DFT results

Q: What does HSE06 give for monoclinic Ba3 Pb1 Sn3 Zn2 [Cm]?
A: The theoretical Eg is 0.00 eV.

Task: estimate the r2SCAN-L result for trigonal Al2 As2 B1 P1 [P3m1].
Answer: theoretical Eg 0.43 eV

Q: What does r²SCAN give for a rhombohedral Cl1 Cs1 F6(11-20) slab [R-3] (3.9 Å thick)?
A: The theoretical Eg is 3.19 eV.

Q: What does HSEsol+SOC give for MgPd2Zn [P4/mmm]?
A: The theoretical Eg is 0.00 eV.

Q: What does HSE06 give for tetragonal Ca1 Ge2 Pt1 Zn1 [I-4m2]?
A: The theoretical Eg is 0.00 eV.

Task: estimate the HSE06 result for a (110) film of Pd8Te (about 12 Å thick, with Ni for the outermost Pd).
Answer: theoretical Eg 0.00 eV

Task: estimate the HSE06 result for a tetragonal As1 Ca1 Ni2 Si1(100) slab [I4mm] (4.0 Å thick).
Answer: theoretical Eg 0.00 eV

Task: estimate the evGW@r2SCAN result for tetragonal Ba2 Hf1 S6 Zr1 [P4mm].
Answer: theoretical Eg 1.62 eV

Q: What does PBEsol give for a trigonal As2 K5 Rb1(11-20) slab [P3m1] (11.5 Å thick) (remark: doubtful: the gap is so narrow that the bands may be crossed or inverted)?
A: The theoretical Eg is 0.07 eV.

Q: What does HSE06 give for a wolframite-type magnesium molybdate(001) slab (7.3 Å thick)?
A: The theoretical Eg is 4.11 eV.
Measurements on MgMoO4 (C2/m) find an optical gap of 4.97 eV (the energy at which the edge's Urbach tails converge, from 100 to 500 K, by optical absorption, on a single crystal).

Task: estimate the PBEsol result for Au [R-3m].
Answer: theoretical Eg 0.00 eV
As measured, Au (Fm-3m) has a band gap of 0 eV (a metal, no gap).

Q: What does PBEsol give for rhombohedral C3 Cr2 Ti2 [R-3m]?
A: The theoretical Eg is 0.00 eV.

Task: estimate the PBEsol result for a (11-20) thin film of Au1 Ga1 Zr1 (film thickness ~9 Å).
Answer: theoretical Eg 0.00 eV

Q: What does PBEsol give for a rhombohedral Cd1 Hg2 Mg1 Te4(11-20) slab [R3m] (9.2 Å thick)?
A: The theoretical Eg is 1.12 eV.

Task: estimate the HSE06 result for a monoclinic Au1 V1(100) slab [P2_1/m] (8.2 Å thick).
Answer: theoretical Eg 0.00 eV

Q: What does evGW0@r2SCAN give for monoclinic Au2 Ca3 P2 Sr1 [Cm]?
A: The theoretical Eg is 1.05 eV.

Q: What does HSE06@PBE give for cubic Mg2Si (dimagnesium silicide) [Fm-3m]?
A: The theoretical Eg is 0.60 eV.
In the lab, it shows a band gap of 0.77 eV (antifluorite, 0 K).

Q: What does HSE06 give for WInO4 [C2/m]?
A: The theoretical Eg is 1.87 eV.

Q: What does r²SCAN give for the (10-10) surface of CaCuAs [P-62m] (17.5 Å film)?
A: The theoretical Eg is 0.00 eV.

Q: What does PBEsol give for triclinic As4 Cs4 Cu1 Ni3 [P1]?
A: The theoretical Eg is 0.00 eV.

Task: estimate the r²SCAN result for fluorite-type samarium dihydride.
Answer: theoretical Eg 0.00 eV

Q: What does HSE06 give for a (001) thin film of As1 Ru6 Ti5 (film thickness ~13 Å, plane indexed on the ordered lattice, Hf replacing the outermost Ti atoms)?
A: The theoretical Eg is 0.00 eV.

Q: What does r²SCAN give for orthorhombic Ag6 Au5 Ga1 [Immm]?
A: The theoretical Eg is 0.00 eV.

Task: estimate the GW (G0W0 from HSE06) result for rhombohedral Al1 Na1 O6 Ta1 Ti1 [R3].
Answer: theoretical Eg 2.54 eV

Task: estimate the r2SCAN+rVV10 result for tetragonal Ni1 Pt2 [I4_1/amd].
Answer: theoretical Eg 0.00 eV

Q: What does HSEsol give for Nb2WSi3Ge3 [C2]?
A: The theoretical Eg is 0.00 eV.

Q: What does PBEsol give for orthorhombic Co4 Fe1 Si3 [Cmmm]?
A: The theoretical Eg is 0.00 eV.

Task: estimate the MS2 result for ramsdellite titania.
Answer: theoretical Eg 2.88 eV
Experiment gives TiO2 (anatase, I41/amd) a band gap of 3.2 eV.

Q: What does r²SCAN give for the (100) surface of PtAu3 [I4/mmm] (8.2 Å film)?
A: The theoretical Eg is 0.00 eV.

Task: estimate the HSE06 result for the (110) surface of Ti2CO [I41/amd] (6.0 Å film).
Answer: theoretical Eg 0.00 eV

Q: What does TASK give for orthorhombic GaNbO4 (gallium orthoniobate) [Pnc2]?
A: The theoretical Eg is 4.15 eV.

Task: estimate the HSE06 result for the (10-10) surface of TiPd7Cu4 [P-3m1] (11.1 Å film).
Answer: theoretical Eg 0.00 eV